Computed values

compound; space group; system; observed; theory; average volume per atom [Å³ per atom]
Zn2InP2; I4/mmm; -; -; DFT-PBEsol; 18.8
C12H4I4O2S4; P-1; under 4.5 GPa pressure; C12H4I4O2S4 (P-1) at ambient pressure: volume 17.76 Å³/atom (300 K, diffraction); r2SCAN+D4; 14.1
B7Bi3As2Sb2; R3m; -; -; DFT-PBEsol; 17.6
SbGaO2S; P4mm; -; -; MACE-MPA-0 (machine-learned potential); 15.9